First-principles data

Q: What does r²SCAN give for TaNbRu2 (P4/mmm) (remark: doubtful)?
A: The average electron speed at the Fermi level is 3.965 10⁵ m/s.

Task: estimate the revPBE+D3(BJ) result for Li substituting for Mg in CaMgF4 (Cmmm) (substitution level 1/4) (remark: doubtful: it includes the strain energy of another functional's geometry).
Answer: ΔE_sub 5.20 eV

Q: What does r²SCAN give for an isolated sheet of Bi2Sb2SeTe5?
A: The ionization energy is 5.32 eV.

Q: What does GGA-PBE give for the (0001) surface of Lu2S3 (R-3c) (12.0 Å film) (remark: doubtful: it includes the strain energy of another functional's geometry)?
A: The E_surf is 0.25 J/m².

Q: What does PET-MAD-S 1.6 (machine-learned potential) give for beta-Nb2N (11-20) (10.5 Å thick)?
A: The E_surf is 2.98 J/m².

Q: What does DFT-LDA give for neutral antisite Zr on the Ti sublattice (next to 3 C and 3 N) in Zr2Ti2CN3 (R3m) (32-atom cell, μ_i = μ_i(pure element)) (remark: doubtful: it includes the strain energy of another functional's geometry)?
A: The formation energy is -0.26 eV.

Q: What does GGA-PBEsol give for Ni substituting for Fe in NaFe4Sb12 (Im-3) (25% Ni doping)?
A: The lattice constant a is 9.064 Å, the avg. dopant–NN distance (6 neighbors) is 2.560 Å and the per-atom volume change ΔV/V_0 is -0.334 %.

Task: estimate the GGA-PBE result for a neutral Mo vacancy (site 1 of 2) in WMoN2 (Pmm2) (32-atom cell).
Answer: DOS near E_F (about ±0.4 eV) 0.455 states/eV per atom

Task: estimate the GGA-PBE result for ScIn2AlN4 (P-42m).
Answer: calculated largest spacing between adjacent energy levels near the Fermi level 1.378 eV and calculated energy gap between occupied and unoccupied states 1.378 eV

Q: What does r2SCAN+rVV10 give for rutile GeO2 (P42/mnm)?
A: The calculated largest spacing between adjacent energy levels near the Fermi level is 1.803 eV and the calculated energy gap between occupied and unoccupied states is 1.803 eV.
Experimentally, it has a band gap of 4.68 eV (rutile, 10 K, optical absorption).

Q: What does PET-OMat-S (machine-learned potential) give for MnFe2 (0001) (P-3m1) (11.9 Å thick)?
A: The E_surf is 2.76 J/m².

Q: What does PW91 give for the (110) surface of HfSiO4 (I41/amd) (7.0 Å film)?
A: The EA is 3.59 eV.

Task: estimate the r²SCAN result for antifluorite Mg2Sn (1 1 0) (Fm-3m) (14.3 Å thick).
Answer: EA 3.46 eV

Q: What does PET-OMat-S (machine-learned potential) give for KNa2Cl3 (0 1 0) (Immm) (14.8 Å thick)?
A: The E_surf is 0.11 J/m².

Q: What does HSE06@PBE give for RbAuBr3 (C2/m)?
A: The calculated E_gap is 1.29 eV.

Task: estimate the GGA-PBE result for TiPdZn2 (1 1 0) (P4/mmm) (6.4 Å thick).
Answer: WF 4.40 eV

Q: What does r2SCAN+rVV10 give for InAlO3 (10-10) (P63/mmc) (5.6 Å thick)?
A: The ionization energy is 6.25 eV.

Task: estimate the GGA-PBE result for AgLiCl2 (10-10) (R-3m) (5.4 Å thick).
Answer: ionization energy 6.00 eV

Task: estimate the GGA-PBE result for KNaAg2Se2 (Cm).
Answer: density 4.369 g cm⁻³, average distance from each atom to its closest neighbor 2.761 Å, lattice constant a 17.68 Å, b 4.587 Å, cell length c 9.766 Å and lattice angle β of the conventional cell 123.2 deg

Task: estimate the HSE06@PBE result for the (11-20) surface of Zn2SSe (R3m) (3.9 Å film).
Answer: ionization energy 6.69 eV

Q: What does r²SCAN give for ScGaO3 (R3c) (remark: doubtful: it includes the strain energy of another functional's geometry)?
A: The alloy formation enthalpy from the R-3c parent compounds Sc2O3 and Ga2O3 is 29.91 meV/atom.

Task: estimate the PBE+D3 result for a sheet of BiSbTe3 (R3m) (1 layer) (remark: doubtful).
Answer: EA 4.21 eV

Task: estimate the GGA-PBEsol result for B2 TiZn (Pm-3m).
Answer: formation energy per atom -0.21 eV per atom

Task: estimate the GGA-PBE result for Cd3In (10-10) (R-3m) (3.9 Å thick).
Answer: average distance from each atom to its closest neighbor 3.063 Å, extent of the slab's atomic coordinates along the surface normal 3.490 Å and closest atom–atom distance 2.956 Å

Q: What does GGA-PBE give for RuCoSi2 (1 0 0) (P21) (13.7 Å thick)?
A: The WF is 4.51 eV.

Q: What does vdW-DF-C09 give for the (010) surface of Ge2SiN4 (P21/m) (4.5 Å film) (remark: doubtful: it includes the strain energy of another functional's geometry)?
A: The E_surf is 2.57 J/m².

Q: What does r²SCAN give for Ag3CuI4 (P-43m)?
A: The calculated largest spacing between adjacent energy levels near the Fermi level is 1.519 eV and the calculated energy gap between occupied and unoccupied states is 1.519 eV.

Q: What does GGA-PBEsol give for wurtzite InP (11-20) (P63mc) (8.4 Å thick)?
A: The ionization energy is 5.40 eV.
When InP (F-43m) is measured, the ionisation energy is 5.85 eV.

Task: estimate the GGA-PBEsol result for Cd substituting for Cu in CuSrH3 (Pm-3m) (substitution level 1/8).
Answer: lattice constant a 3.756 Å, avg. dopant–NN distance (6 neighbors) 2.071 Å and per-atom volume change ΔV/V_0 4.118 %

Q: What does GGA-PBEsol give for MnSb (11-20) (P63/mmc) (6.0 Å thick)?
A: The net spin moment is 1.67 μB/atom.

Q: What does DFT-LDA give for the (11-20) surface of PbSnSTe (R3m) (6.5 Å film)?
A: The EA is 4.28 eV.

Q: What does GGA-PBE give for Ag (Fm-3m)?
A: The DOS near E_F (about ±0.4 eV) is 0.290 states/eV per atom, the shear modulus (VRH average) is 28.08 GPa, the E_Hill is 76.44 GPa, the single-crystal elastic constant C11 is 112.0 GPa, the single-crystal elastic constant C12 is 81.51 GPa and the single-crystal elastic constant C44 is 42.21 GPa.
In the lab, Ag (Fm-3m) shows a shear modulus of 27 GPa, a Young's modulus of 78 GPa, a C11 of 120 GPa (fcc, single crystal, 298 K), a C12 of 93.67 GPa (fcc, single crystal, 300 K) and a C44 of 43.7 GPa (single crystal).